Compound & Symmetry & Method & Result & experiment \\
\hline
Cu2ZnGeS3Te & Cm, #8 & PBEsol & arithmetic mean of the Voigt and Reuss shear moduli 31.65 GPa; VRH Young's modulus 83.29 GPa; ν_VRH 0.316; aggregate compressional wave velocity VP 4.815 km s⁻¹; polycrystalline transverse sound velocity 2.500 km s⁻¹; θD from the mean sound velocity 306.7 K & - \\
TiIrCdAl & F-43m, #216 & rVV10 & arithmetic mean of the Voigt and Reuss shear moduli 27.41 GPa; VRH Young's modulus 77.56 GPa; C11 157.5 GPa; C12 149.2 GPa; C44 72.67 GPa & - \\
Mg2TiRh4In & P4/mmm, #123 & PBEsol & arithmetic mean of the Voigt and Reuss shear moduli 81.83 GPa; VRH Young's modulus 211.0 GPa; C11 279.7 GPa; C12 98.85 GPa; C13 124.4 GPa; C33 248.5 GPa & - \\
Cd2AlPO2 & Cmc21, #36 & PBEsol & arithmetic mean of the Voigt and Reuss shear moduli 23.62 GPa; VRH Young's modulus 65.26 GPa; maximum zone-centre phonon frequency ω_max of the modelled cell 679.8 cm⁻¹; ν_VRH 0.382; aggregate compressional wave velocity VP 4.868 km s⁻¹; polycrystalline transverse sound velocity 2.131 km s⁻¹ & - \\
RbMgAuSe2 & P2/c, #13 & SevenNet-l3i5 (machine-learned potential) & arithmetic mean of the Voigt and Reuss shear moduli 6.21 GPa; VRH Young's modulus 16.58 GPa; ν_VRH 0.336; aggregate compressional wave velocity VP 2.210 km s⁻¹; polycrystalline transverse sound velocity 1.099 km s⁻¹; θD from the mean sound velocity 118.1 K & - \\
Sr2ThLi2S5 & C2/m, #12 & SG4 & arithmetic mean of the Voigt and Reuss shear moduli 28.85 GPa; VRH Young's modulus 72.77 GPa; ν_VRH 0.261; aggregate compressional wave velocity VP 4.552 km s⁻¹; polycrystalline transverse sound velocity 2.588 km s⁻¹ & - \\
Pt2CuIn & Pmmm & PET-OMat-S (machine-learned potential) & arithmetic mean of the Voigt and Reuss shear moduli 54.33 GPa; VRH Young's modulus 147.1 GPa; ΔE (vs. I4/mmm phase) 45.18 meV/atom; ν_VRH 0.354; aggregate compressional wave velocity VP 4.014 km s⁻¹; polycrystalline transverse sound velocity 1.910 km s⁻¹ & - \\
VCo3S4 & P-43m, #215 & PET-OMat-S (machine-learned potential) & arithmetic mean of the Voigt and Reuss shear moduli 14.87 GPa; VRH Young's modulus 40.30 GPa; C11 90.92 GPa; C12 24.05 GPa; C44 8.04 GPa; ν_VRH 0.355 & - \\
tetragonal platinous oxide & - & PBEsol & arithmetic mean of the Voigt and Reuss shear moduli 39.78 GPa; VRH Young's modulus 112.4 GPa; C11 261.7 GPa; C12 153.2 GPa; C13 202.1 GPa; C33 355.6 GPa & - \\
Ta3VC2 & Pm, #6 & PET-OMAD-S (machine-learned potential) & arithmetic mean of the Voigt and Reuss shear moduli 108.6 GPa; VRH Young's modulus 281.2 GPa; ν_VRH 0.295; aggregate compressional wave velocity VP 5.305 km s⁻¹; polycrystalline transverse sound velocity 2.862 km s⁻¹; θD from the mean sound velocity 405.6 K & - \\
YVSe4 & I41/amd, #141 & PBEsol & arithmetic mean of the Voigt and Reuss shear moduli 15.94 GPa; VRH Young's modulus 43.35 GPa; C11 95.26 GPa; C12 17.09 GPa; C13 34.29 GPa & - \\
CdIn2SiAs2P2 & Fmm2, #42 & PET-OMAD-S (machine-learned potential) & arithmetic mean of the Voigt and Reuss shear moduli 30.53 GPa; VRH Young's modulus 79.17 GPa; maximum zone-centre phonon frequency ω_max of the modelled cell 439.8 cm⁻¹; mixing enthalpy with respect to I-42m CdIn2SiAs4 and I-42m CdIn2SiP4 5.287 meV/atom; ν_VRH 0.297; aggregate compressional wave velocity VP 4.626 km s⁻¹ & - \\
Ge (germanium) & P43212, #96 & PET-OMAD-S (machine-learned potential) & arithmetic mean of the Voigt and Reuss shear moduli 35.17 GPa; VRH Young's modulus 86.92 GPa; relative energy (diamond lattice taken as zero) 113.5 meV/atom; ν_VRH 0.236; empirically estimated Vickers hardness 5.311 GPa; aggregate compressional wave velocity VP 4.132 km s⁻¹ & Ge (Fd-3m): shear modulus 53 GPa, Young's modulus 138 GPa, Knoop hardness 7.65 GPa, longitudinal speed of sound 5.41 km/s; Ge (diamond cubic, Fd-3m): Poisson's ratio 0.278 (125 to 375 K) \\
Cs2Ag2Cd2Te3Se & C2, #5 & PET-OMAD-S (machine-learned potential) & arithmetic mean of the Voigt and Reuss shear moduli 10.61 GPa; VRH Young's modulus 27.61 GPa; ν_VRH 0.301; aggregate compressional wave velocity VP 2.449 km s⁻¹; polycrystalline transverse sound velocity 1.306 km s⁻¹; θD from the mean sound velocity 138.0 K & - \\
NaYBi2O6 & R3, #146 & SevenNet-0 (machine-learned potential) & arithmetic mean of the Voigt and Reuss shear moduli 35.54 GPa; VRH Young's modulus 93.09 GPa; C11 149.0 GPa; C12 72.55 GPa; C13 54.56 GPa; C33 96.88 GPa & - \\
Sc3Zn2Ga & P4/mmm, #123 & SevenNet-0 (machine-learned potential) & arithmetic mean of the Voigt and Reuss shear moduli 13.05 GPa; VRH Young's modulus 36.97 GPa; C11 83.74 GPa; C12 70.29 GPa; C13 68.01 GPa; C33 82.26 GPa & - \\
RbNaMg2Sb2 & P4mm, #99 & PBEsol & arithmetic mean of the Voigt and Reuss shear moduli 11.20 GPa; VRH Young's modulus 28.10 GPa; C11 56.94 GPa; C12 6.71 GPa; C13 12.59 GPa & - \\
thortveitite-type indium pyrosilicate & - & r2SCAN & arithmetic mean of the Voigt and Reuss shear moduli 69.46 GPa; VRH Young's modulus 183.6 GPa; ν_VRH 0.322; aggregate compressional wave velocity VP 7.274 km s⁻¹; polycrystalline transverse sound velocity 3.731 km s⁻¹; θD from the mean sound velocity 542.9 K & - \\
Nb2Ti2C3 & R3m, #160 & PET-OMAD-S (machine-learned potential) & arithmetic mean of the Voigt and Reuss shear moduli 85.16 GPa; VRH Young's modulus 225.6 GPa; C11 377.8 GPa; C12 96.54 GPa; C13 157.4 GPa; C33 354.9 GPa & - \\
CsAgC2 & P4/mmm, #123 & PBEsol & arithmetic mean of the Voigt and Reuss shear moduli 12.28 GPa; VRH Young's modulus 31.98 GPa; C11 22.85 GPa; C12 13.67 GPa; C13 0.75 GPa & - \\
TlInPd2F6 & Fm-3m, #225 & PBEsol & arithmetic mean of the Voigt and Reuss shear moduli 17.86 GPa; VRH Young's modulus 50.02 GPa; maximum zone-centre phonon frequency ω_max of the modelled cell 447.6 cm⁻¹; mixing enthalpy with respect to Pm-3m TlPdF3 and Pm-3m InPdF3 -0.117 meV/atom; ν_VRH 0.401; aggregate compressional wave velocity VP 3.925 km s⁻¹ & - \\
In2Ga2AlSb5 & R3m, #160 & PET-OMat-S (machine-learned potential) & arithmetic mean of the Voigt and Reuss shear moduli 21.93 GPa; VRH Young's modulus 55.95 GPa; C11 74.36 GPa; C12 27.41 GPa; C13 22.39 GPa; C33 80.58 GPa & - \\
MgZn2WP4 & I-42m, #121 & PBEsol & arithmetic mean of the Voigt and Reuss shear moduli 19.14 GPa; VRH Young's modulus 52.82 GPa; C11 97.96 GPa; C12 61.46 GPa; C13 62.10 GPa; C33 94.19 GPa & - \\
In2GaAlP3Sb & Cm & PBEsol & arithmetic mean of the Voigt and Reuss shear moduli 33.82 GPa; VRH Young's modulus 86.69 GPa; maximum zone-centre phonon frequency ω_max of the modelled cell 383.0 cm⁻¹; mixing enthalpy with respect to R3m In3AlP3Sb and R3m Ga3AlP3Sb 10.73 meV/atom; ν_VRH 0.282; empirically estimated Vickers hardness 5.106 GPa & - \\